We ran LDA on Cu2InAlTe2Se2 (space group No. 1) and found that its volume is 24.9 Å³ per atom.
We ran LDA on Sc2InN3 (space group Immm) (at 10 GPa) and found that its volume is 10.9 Å³ per atom.
When Si3C2Sn (space group No. 8) is calculated with r²SCAN, the volume is 15.8 Å³ per atom.
We ran SOGGA on TaWNb2C4 (space group No. 156) and found that its volume is 11.0 Å³ per atom.
When TaNb2Si3C6 (space group P3m1) is calculated with PET-MAD-S 1.6 (machine-learned potential), the volume is 12.2 Å³ per atom.
When NiAuSn (space group No. 139) is calculated with MACE-MPA-0 (machine-learned potential), the volume is 17.8 Å³ per atom.
We ran r2SCAN+D3(BJ) on K2ThCu2S4 (space group No. 12) (external pressure of 6 GPa) and found that its volume is 20.4 Å³ per atom.
When Sc2Co3Ir (space group No. 166) is calculated with r²SCAN, the volume is 13.9 Å³ per atom.
We ran HSE on Mn (space group Pm-3n) and found that its volume is 10.3 Å³ per atom. Measurements on Mn (I-43m) find a volume of 12.20 Å³/atom (diffraction).
When Co3PdC (space group Pm-3m) is calculated with N12, the volume is 10.4 Å³ per atom.
When FeGa (space group No. 221) is calculated with SCAN, the volume is 12.6 Å³ per atom. Experiment gives FeGa (R-3m) a volume of 13.33 Å³/atom (diffraction).
We ran SG4 on Rb3CuI2 (space group Immm) (+1.5% biaxial strain in the (001) plane) and found that its volume is 48.9 Å³ per atom.
When NaSrSb (space group No. 216) is calculated with GGA-PBEsol, the volume is 36.1 Å³ per atom.
When Cr2AlB2 MAB phase is calculated with SevenNet-l3i5 (machine-learned potential), the volume is 9.5 Å³ per atom.
We ran PET-OMat-S (machine-learned potential) on chalcopyrite-type ZnSiP2 (-3% [110] uniaxial strain) and found that its volume is 19.0 Å³ per atom.
We ran r2SCAN+D3(BJ) on Sb2S3 (space group No. 164) and found that its volume is 24.5 Å³ per atom. As measured, Sb2S3 (Pnma) has a volume of 24.33 Å³/atom (225 K, diffraction).
We ran MACE-MPA-0+D3(BJ) (machine-learned potential) on Zn5S2SeTe2 (space group No. 160) and found that its volume is 23.6 Å³ per atom.
We ran GGA-PBEsol on rock salt CaSe and found that its volume is 25.4 Å³ per atom.
When AuIn (space group No. 194) is calculated with r²SCAN, the volume is 22.4 Å³ per atom.
When GaAlB2Sb4 (space group Amm2) is calculated with r²SCAN, the volume is 23.4 Å³ per atom.
We ran r2SCAN+rVV10 on RbLiI2O6 (space group No. 6) and found that its volume is 18.5 Å³ per atom.
We ran MS-PBEl on BeCdZn2Te4 (space group R3m) (remark: doubtful: the cell isn't fully relaxed) and found that its volume is 28.8 Å³ per atom.
When SnGeCO6 (space group P312) is calculated with LAK, the volume is 9.2 Å³ per atom.
We ran GGA-PBEsol on HfRhCuSi2 (space group No. 119) and found that its volume is 14.3 Å³ per atom.
When Cs2Cd2SPo2 (space group No. 12) (+3% [001] uniaxial strain) is calculated with r²SCAN, the volume is 40.5 Å³ per atom.
When Y2Au3Si (space group No. 166) is calculated with HSE, the volume is 19.9 Å³ per atom.
We ran r²SCAN on InAl4SbAs4 (space group No. 44) and found that its volume is 25.2 Å³ per atom.
When Ga2AlB2P5 (space group R3m) is calculated with r²SCAN, the volume is 16.8 Å³ per atom.
When TlVF6 (space group No. 166) is calculated with HSE, the volume is 16.9 Å³ per atom.
When CsRb3Ni2O4 (space group No. 38) is calculated with r2SCAN50, the volume is 23.3 Å³ per atom.
We ran r²SCAN on Ag2Ga2SeSTe2 (space group No. 5) (biaxial ε∥ = -0.5%, (001) plane) and found that its volume is 26.5 Å³ per atom.
When BaAg2S2 (space group P-3m1) is calculated with r²SCAN, the volume is 24.1 Å³ per atom. Experimentally, it has a volume of 23.97 Å³/atom (diffraction).